Simulation summary

LaY2In in P4/mmm | PET-MAD-S 1.6 (machine-learned potential) (remark: without LO-TO splitting) | highest phonon wavenumber at q = 0 (without LO–TO splitting): 137 cm^-1
BePbZn2S4 in I-42m, #121 | DFT (r2SCAN) (remark: without LO-TO splitting) | highest phonon wavenumber at q = 0 (without LO–TO splitting): 509 cm^-1
ZrTi2B6 in R-3m, #166 | hybrid DFT (HSE06) (remark: without LO-TO splitting) | highest phonon wavenumber at q = 0 (without LO–TO splitting): 900 cm^-1
LiSiNO in Pmmn, #59 | MACE-MPA-0+D3(BJ) (machine-learned potential) (remark: without LO-TO splitting) | highest phonon wavenumber at q = 0 (without LO–TO splitting): 864 cm^-1
ordered Ga0.75Al0.25As0.75Sb0.25 in R3m, #160, +3.6% [0001]/[1-100] shear strain | DFT (r2SCAN) (remark: without LO-TO splitting) | highest phonon wavenumber at q = 0 (without LO–TO splitting): 343 cm^-1
β-cristobalite silica in I-42d, #122, uniaxially strained by +2% along [110] | DFT-PBEsol (remark: without LO-TO splitting) | highest phonon wavenumber at q = 0 (without LO–TO splitting): 1119 cm^-1; vs measured: unstrained SiO2 (P42/mnm): highest zone-centre phonon 966.2 cm⁻¹ (Raman)
Sc2Zr2FeRuCo2 in I4mm, #107 | hybrid DFT (HSE06) (remark: without LO-TO splitting) | highest phonon wavenumber at q = 0 (without LO–TO splitting): 316 cm^-1
ordered La2Sc2Se0.5S0.5 in C2/m, #12, in the La4Al4SeS lattice | DFT (r2SCAN) (remark: without LO-TO splitting) | highest phonon wavenumber at q = 0 (without LO–TO splitting): 343 cm^-1
SrCu2Cd in R-3m, #166 | N12 (remark: without LO-TO splitting) | highest phonon wavenumber at q = 0 (without LO–TO splitting): 184 cm^-1
Zr2WAu in Fm-3m | EAM (force field) (remark: without LO-TO splitting) | highest phonon wavenumber at q = 0 (without LO–TO splitting): 167 cm^-1
Ti6PdPt in Pm-3, #200, +2.25% biaxial (110) strain at constant perpendicular cell length | PET-OMat-S (machine-learned potential) (remark: without LO-TO splitting) | highest phonon wavenumber at q = 0 (without LO–TO splitting): 305 cm^-1
Sr2Ca2P2S in I4/mmm, #139 | hybrid DFT (HSE06) (remark: without LO-TO splitting) | highest phonon wavenumber at q = 0 (without LO–TO splitting): 464 cm^-1
CsSnH in Ama2, #40 | DFT (r2SCAN) (remark: without LO-TO splitting) | highest phonon wavenumber at q = 0 (without LO–TO splitting): 1568 cm^-1
Zr2RhP in Amm2 | hybrid DFT (HSE06) (remark: without LO-TO splitting) | highest phonon wavenumber at q = 0 (without LO–TO splitting): 337 cm^-1
Ba3Ca3Bi2SbH3 in R32, #155, pressure: 2 GPa | DFT (r2SCAN) (remark: without LO-TO splitting) | highest phonon wavenumber at q = 0 (without LO–TO splitting): 892 cm^-1
PbZn3S3Te in P3m1, #156, in the HgZn3S3Te lattice | DFT (r2SCAN) (remark: without LO-TO splitting) | highest phonon wavenumber at q = 0 (without LO–TO splitting): 369 cm^-1
SrHe2TiF6 in Fm-3m, #225 | r2SCAN+D3(BJ) (remark: without LO-TO splitting) | highest phonon wavenumber at q = 0 (without LO–TO splitting): 646 cm^-1
Sr2Zn in I4/mmm, #139 | DFT-PBEsol (remark: without LO-TO splitting) | highest phonon wavenumber at q = 0 (without LO–TO splitting): 118 cm^-1
Mn3Mo in Immm | SevenNet-0 (machine-learned potential) (remark: doubtful: it relaxed to a cell whose proportions differ from the given one's by over 8%; without LO-TO splitting) | highest phonon wavenumber at q = 0 (without LO–TO splitting): 265 cm^-1
NbWMo2Si8 in P4/mmm, #123 | PET-OMat-S (machine-learned potential) (remark: without LO-TO splitting) | highest phonon wavenumber at q = 0 (without LO–TO splitting): 423 cm^-1
Si4GeSn3 in Cm | SevenNet-l3i5 (machine-learned potential) (remark: without LO-TO splitting) | highest phonon wavenumber at q = 0 (without LO–TO splitting): 416 cm^-1
Rh2NiAl in P4/mmm, #123 | DFT-PBEsol (remark: without LO-TO splitting) | highest phonon wavenumber at q = 0 (without LO–TO splitting): 328 cm^-1
CdZn6S7 in R3m, #160, +5.4% [11-20]/[0001] shear strain | Stillinger-Weber (force field) (remark: without LO-TO splitting) | highest phonon wavenumber at q = 0 (without LO–TO splitting): 469 cm^-1
L12 TiNi3 | DFT (r2SCAN) (remark: without LO-TO splitting) | highest phonon wavenumber at q = 0 (without LO–TO splitting): 282 cm^-1